At the DFT (r2SCAN) level, Ca<sub>5</sub>Si<sub>3</sub> [No. 140] shows a V/N of 26.9 A^3/atom. When Ca5Si3 (I4/mcm) is measured, the volume is 27.13 Å³/atom (diffraction).
At the DFT (r2SCAN) level, LaIrGa [No. 62] shows a V/N of 20.8 A^3/atom.
According to DFT (r2SCAN), ZnS<sub>2</sub>O<sub>6</sub>F<sub>2</sub> [No. 148] has a V/N of 13.9 A^3/atom.
At the DFT (r2SCAN) level, BaFe<sub>2</sub>Al<sub>9</sub>H<sub>2</sub> [No. 65] shows a V/N of 15.7 A^3/atom.
At the DFT (r2SCAN) level, ilmenite-type MgGeO<sub>3</sub> shows a V/N of 9.7 A^3/atom. In experiments on MgGeO3 (R-3), the volume is 9.67 Å³/atom (diffraction).
According to DFT-PBE, Pd<sub>2</sub>CuSb [No. 225] has a V/N of 16.2 A^3/atom.
According to DFT (r2SCAN), Cs3(HF2)2I [Amm2] has a V/N of 24.3 A^3/atom.
At the DFT-PBE level, LaSb<sub>2</sub> [No. 139] shows a V/N of 34.6 A^3/atom.